trigonal ordered Ga0.5In0.5Sb (P3m1) / PET-OMat-S (machine-learned potential) / V/N 33.4 Å³/atom
O3-NaScO2 (R-3m) / LDA (remark: without LO-TO splitting) / ω_max(Γ) 543 cm-1
trigonal Pb2SnSe3 (P-3m1) / RPBE / V/N 30.7 Å³/atom
orthorhombic GeSe2 (Fdd2) / rev-vdW-DF2 / ΔEf -0.20 eV per atom; vs observed: GeSe2 (phase not stated): formation enthalpy = -0.32198 eV/atom (298.15 K)
rock-salt RbCl, +3% biaxial strain in the (001) plane / PBEsol / energy difference ΔE with respect to the unstrained lattice 6.825 meV atom⁻¹ / ⟨σ∥⟩ (tension positive) 1.024 GPa
tetragonal BeSeO4 (I-4) / GW (G0W0@PBE) / theoretical VBM–CBM gap 7.35 eV
cubic Ba2TiTaO6 (Fm-3m) / r²SCAN / theoretical VBM–CBM gap 0.00 eV
trigonal ZrSSe (P-3m1) / LDA / V/N 22.3 Å³/atom
orthorhombic GaAlPSb (Pmm2) / revPBE (remark: doubtful: it includes the strain energy of another functional's geometry) / ΔEf -0.27 eV per atom
TaNb (Cmmm), +2.25% shear strain between [010] and [001] / PBE / density of states within about 0.2 eV of the Fermi energy 1.438 states/eV per atom / mean carrier speed at the Fermi energy 5.198 10⁵ m/s / energy difference ΔE with respect to the unstrained lattice 1.517 meV atom⁻¹ / shear stress component 1.237 GPa
rhombohedral PbGeAs2 (R3m) / r2SCAN+D3(BJ) (remark: doubtful: it includes the strain energy of another functional's geometry) / ΔEf 0.07 eV per atom
trigonal In2AlP3 (P3m1) / LDA / V/N 23.0 Å³/atom
tetragonal PbSrHf2O6 (I-42m) / r²SCAN (remark: doubtful) / directional harmonic mean hole mass ⟨1/mh*⟩⁻¹ 1.904 mₑ
tetragonal MnFeNi6 (P4/mmm) / BLYP (remark: doubtful: it includes the strain energy of another functional's geometry) / ΔEf -0.07 eV per atom
orthorhombic Li3NiC4 (Immm) / PBEsol / theoretical VBM–CBM gap 0.00 eV
tetragonal K2SrSnCl6 (P4/mmm) / PBE / me* 0.29 mₑ
chalcopyrite MgSiN2 (I-42d), at 2.5 GPa / LAK / V/N 10.5 Å³/atom
K2Se (P63/mmc), at 0.5 GPa / PBE (remark: without LO-TO splitting) / ω_max(Γ) 168 cm-1
hexagonal Ba2Ag2PSb (P-6m2) / SevenNet-0 (machine-learned potential) / polycrystalline shear modulus in the Voigt-Reuss-Hill approximation 17.60 GPa / Hill Young's modulus EH 46.88 GPa / second-order elastic constant C11 79.96 GPa / second-order elastic constant C12 47.32 GPa / second-order elastic constant C13 28.13 GPa / second-order elastic constant C33 61.60 GPa
orthorhombic Mo2Fe (Fmmm), +3% uniaxial strain along [001] / PBE / V/N 14.6 Å³/atom
hexagonal ordered W0.25Mo0.75N (P-6m2) / MACE-MPA-0 (machine-learned potential) / ΔEf -0.37 eV per atom
rhombohedral Nb5C2N3 (R-3m), +2.4% biaxial strain in the (0001) plane, other dimensions held / SevenNet-l3i5 (machine-learned potential) / energy difference ΔE with respect to the unstrained lattice 23.17 meV atom⁻¹ / ⟨σ∥⟩ (tension positive) 13.25 GPa
monoclinic TiIrRu2Si4 (Pm) / PW91 / theoretical VBM–CBM gap 0.00 eV
rhombohedral NaNbO3 (R3m) / LDA / V/N 12.4 Å³/atom; vs observed: NaNbO3 (Pbcm): volume = 11.92 Å³/atom (diffraction)